1. CrWMoC2 (R3m): PET-OMat-S (machine-learned potential) (remark: without LO-TO splitting) top optical phonon 620 cm-1
2. Bi8Se9 (R-3m): SevenNet-l3i5+D3(BJ) (machine-learned potential) (remark: without LO-TO splitting) top optical phonon 172 cm-1
3. CuAu-ordered Ga2AsSb (P-4m2), +3% biaxial strain in the (001) plane: PET-OMat-S (machine-learned potential) (remark: without LO-TO splitting) top optical phonon 219 cm-1
4. HgCdSSe (Pmm2), on the lattice of HgZnSSe: PBEsol (remark: without LO-TO splitting) top optical phonon 307 cm-1
5. Hf3VAlSi3 (Pm): PET-OMAD-S (machine-learned potential) (remark: without LO-TO splitting) top optical phonon 441 cm-1
6. magnesium metasilicate (R3c), uniaxial strain ∥ [1-100]: -0.8%: PBEsol (remark: without LO-TO splitting) top optical phonon 835 cm-1; vs observed: unstrained MgSiO3 (R-3): highest zone-centre phonon = 802 cm⁻¹ (powder, 293 K, Raman spectroscopy)
7. TiFe2Pd (P4mm): PBE (remark: without LO-TO splitting) top optical phonon 261 cm-1
8. CsCl-type HfRu: SevenNet-0 (machine-learned potential) (remark: without LO-TO splitting) top optical phonon 72 cm-1
9. Cd2SSe (P3m1): PBE (remark: without LO-TO splitting) top optical phonon 248 cm-1
10. aluminum antimonide (Pmmn), (100) in-plane biaxial strain of +0.8%: SevenNet-0 (machine-learned potential) (remark: doubtful; without LO-TO splitting) top optical phonon 155 cm-1; vs observed: unstrained AlSb (F-43m): highest zone-centre phonon = 319 cm⁻¹ (infrared reststrahlen reflectivity)
11. ScInSe2Te, two-dimensional crystal: PBEsol (remark: without LO-TO splitting) top optical phonon 262 cm-1
12. cubic indium phosphide (F-43m), uniaxial strain ∥ [110]: -3%: Vashishta (force field) (remark: without LO-TO splitting) top optical phonon 329 cm-1; vs observed: unstrained InP (zinc blende, F-43m): highest zone-centre phonon = 305 cm⁻¹ (single crystal, 300 K, Raman scattering)
13. Sc5InN6 (P-3m1): MACE-MPA-0 (machine-learned potential) (remark: without LO-TO splitting) top optical phonon 616 cm-1
14. hexagonal Li3P (P63/mmc), +0.5% biaxial strain in the (11-20) plane: PBE (remark: without LO-TO splitting) top optical phonon 476 cm-1
15. 3R-MoS2 (R3m), +1.5% biaxial strain in the (0001) plane, other dimensions held: PBE+D3(BJ) (remark: without LO-TO splitting) top optical phonon 456 cm-1; vs observed: unstrained MoS2 (P63/mmc): highest zone-centre phonon = 470 cm⁻¹ (300 K, infrared reflectivity)
16. TiCuAl (P3m1): PET-OMat-S (machine-learned potential) (remark: without LO-TO splitting) top optical phonon 291 cm-1
17. LiMgH2 (P4/mmm): MACE-MPA-0 (machine-learned potential) (remark: without LO-TO splitting) top optical phonon 1502 cm-1
18. CdSb-type zinc monoantimonide, uniaxial strain ∥ [100]: +2%: PBEsol (remark: without LO-TO splitting) top optical phonon 202 cm-1; vs observed: unstrained ZnSb (orthorhombic, Pbca): highest zone-centre phonon = 195 cm⁻¹ (single crystal, infrared reflectivity)
19. RuNiCu2 (P4/mmm): PBEsol (remark: without LO-TO splitting) top optical phonon 265 cm-1
20. K2ClBr (R-3m), uniaxial strain ∥ [11-20]: +1.5%: SevenNet-l3i5+D3(BJ) (machine-learned potential) (remark: without LO-TO splitting) top optical phonon 145 cm-1
21. Si2GeSn (P-4m2), +2% biaxial (001) strain at constant perpendicular cell length: revPBE (remark: without LO-TO splitting) top optical phonon 344 cm-1
22. InGa5P5As (P3m1), uniaxial strain ∥ [0001]: +1%: PBE (remark: without LO-TO splitting) top optical phonon 363 cm-1
23. WMoO6 (P6/mmm): PET-OMAD-S (machine-learned potential) (remark: without LO-TO splitting) top optical phonon 986 cm-1
24. Mg2ZnO3 (I4/mmm), (001) in-plane biaxial strain of -0.75%: PBEsol (remark: without LO-TO splitting) top optical phonon 555 cm-1
25. t-zirconia, at 7.5 gigapascals: r2SCAN (remark: without LO-TO splitting) top optical phonon 683 cm-1; vs observed: ZrO2 (tetragonal, P42/nmc) at ambient pressure: highest zone-centre phonon = 648 cm⁻¹ (powder, Raman spectroscopy)
26. Ni3Si (Pm-3m), +2.4% biaxial strain in the (111) plane: GFN1-xTB (tight binding) (remark: without LO-TO splitting) top optical phonon 157 cm-1
27. Al4Ga4Sb5As3 (P3m1): PET-OMat-S (machine-learned potential) (remark: without LO-TO splitting) top optical phonon 348 cm-1
28. BiAs3Se2Te4, two-dimensional crystal, with the lattice vectors of BiSb3Se2Te4: PBE (remark: without LO-TO splitting) top optical phonon 195 cm-1
29. BaBrI (F-43m), at 8 gigapascals: PBEsol (remark: without LO-TO splitting) top optical phonon 140 cm-1
30. Si2GeO6 (C2), +1.6% biaxial (010) strain at constant perpendicular cell length: MACE-MPA-0 (machine-learned potential) (remark: without LO-TO splitting) top optical phonon 1090 cm-1
31. TiTaNbRu3 (Pmm2): PET-OMAD-S (machine-learned potential) (remark: without LO-TO splitting) top optical phonon 290 cm-1
32. CaCd2As2 (P-3m1), (0001) in-plane biaxial strain of -0.5%: PBEsol+D3 (remark: without LO-TO splitting) top optical phonon 201 cm-1